Q: What does HSE give for tetragonal ordered Mg$_{0.5}$Zn$_{0.5}$Te [P-4m2] (-1.5% (001) biaxial strain)?
A: The theoretical band gap is 2.63 eV.

Q: What does HSE give for tetragonal zinc telluride (ZnTe) [I4/m]?
A: The theoretical band gap is 2.11 eV.
In experiments on ZnTe (phase not stated), the band gap is 2.25 eV (direct, mainly room-temperature values).

Task: estimate the GW (G0W0 from r²SCAN) result for trigonal calcium magnesium telluride (Ca$_{2}$MgTe$_{3}$) [P-3m1].
Answer: theoretical band gap 3.16 eV

Q: What does TPSS give for monoclinic barium calcium tungsten oxide (Ba$_{2}$CaWO$_{6}$) [C2/m] (under uniaxial strain of +2% in the [001] direction, other dimensions fixed)?
A: The theoretical band gap is 2.89 eV.
Experimentally, unstrained Ba2CaWO6 (I4/m) has a band gap of 3.6 eV (powder, diffuse reflectance).

Q: What does HISS give for tetragonal Cu$_{2}$GeTe$_{4}$Zn [I-4] (+0.5% (110) biaxial strain)?
A: The theoretical band gap is 1.03 eV.

Task: estimate the B3LYP+SOC result for trigonal cadmium zinc telluride (Cd$_{5}$ZnTe$_{6}$) [P3m1].
Answer: theoretical band gap 1.46 eV

Task: estimate the HSE result for tetragonal cesium gold bromide (Cs$_{2}$AuBr) [P4/mmm].
Answer: theoretical band gap 2.58 eV

Task: estimate the DD-r²SCANH result for triclinic ordered PbHg$_{2}$Se$_{1.5}$S$_{1.5}$ [P1].
Answer: theoretical band gap 1.93 eV

Task: estimate the HSE result for trigonal francium lithium sulfide (FrLi$_{3}$S$_{2}$) [P-3m1] (-2% (10-10) biaxial strain).
Answer: theoretical band gap 3.46 eV

Q: What does GGA-PBEsol give for monoclinic yttrium gallium phosphide (Y$_{2}$GaP) [C2/m]?
A: The theoretical band gap is 0.00 eV.

Q: What does PBE0 give for c-BP (-1% [110] uniaxial strain)?
A: The theoretical band gap is 2.56 eV.
As measured, unstrained BP (zinc blende, F-43m) has a band gap of 2.0 eV.

Task: estimate the HSE result for monoclinic FO$_{4}$RuSr [C2/m] (remark: doubtful).
Answer: theoretical band gap 1.44 eV

Task: estimate the HSE result for tetragonal yttrium zinc silicide (Y$_{3}$Zn$_{2}$Si) [P4/mmm].
Answer: theoretical band gap 0.00 eV

Task: estimate the HSE result for fcc Al ([001], [110] shear strain component = +2.25%).
Answer: theoretical band gap 0.00 eV
In the lab, unstrained Al (Fm-3m) shows a band gap of 0 eV (a metal, no gap).

Q: What does LDA give for cubic Li$_{3}$Sb ([110], [001] shear strain component = +1.2%)?
A: The theoretical band gap is 0.71 eV.
In experiments on unstrained Li3Sb (β, Fm-3m), the band gap is 1.25 eV.

Q: What does HSE give for rhombohedral perovskite AlBiO$_{3}$?
A: The theoretical band gap is 4.15 eV.